First-principles data

According to PBE0, a sheet of Mo1 Se1 Te1 (P6₃mc, #186) (layer number N = 1) has a calculated band gap of 2.39 eV.
According to MACE-MPA-0 (machine-learned potential), C at the N position (site 2 of 3) in B2 N1 P1 (Cm, #8) (on 1 of 6 sublattice sites) has an energy of substitution of 1.36 eV.
According to PET-OMat-S (machine-learned potential), BeZnTa6Ga2 (Amm2) has a mean atomic volume of 16.1 Å³ per atom.
At the GGA-PBE level, face-centered cubic Pd shows a mean atomic volume of 15.4 Å³ per atom. As measured, Pd (Fm-3m) has a volume of 14.75 Å³/atom (diffraction).
At the RPBE level, NaAgO (sodium silver oxide) (F-43m, #216) shows a calculated band gap of 0.00 eV.
According to HSE06@PBE, a (11-20)-oriented C2 Hf1 Si1 surface (R3m, #160) (d_slab = 9.9 Å) has an EA of 2.64 eV.
According to vdW-DF-C09, Ca1 O6 Sr1 W1 Zn1 (Pc, #7) has a formation energy of -2.89 eV/atom.
According to LDA, a (0 0 1) slab of TiO₂ (titanium oxide) (Pnma, #62) (d_slab = 4.5 Å) has an EA of 4.64 eV. As measured, TiO2 (phase not stated) has an electron affinity of 4.2 eV (approximate, solar cell photoanode).
At the LDA level, a (10-10)-oriented wurtzite CdTe surface (P6₃mc, #186) (d_slab = 4.0 Å) shows an EA of 3.82 eV. In the lab, CdTe (F-43m) shows an electron affinity of 4.28 eV (p-type).
At the LDA level, TiAg (P4/nmm) shows a cell length a of 2.841 Å, a cell length c of 7.937 Å, a crystallographic density D_x of 8.072 g/cc, an average nearest-neighbor distance of 2.790 Å and a smallest interatomic separation of 2.739 Å. When TiAg (P4/nmm) is measured, a = 4.11 Å (tP4).
At the GGA-PBE level, Zr at the Nb position in NbNiSi (niobium nickel silicide) (F-43m, #216) (on 1 of 8 sublattice sites) shows an energy of substitution of -1.40 eV.
According to r²SCAN, a neutral Cu interstitial in Zn3SSe2 (P3m1) (24-atom cell, from the pure elements) (remark: doubtful: it includes the strain energy of another functional's geometry) has a formation energy E_f of 2.76 eV.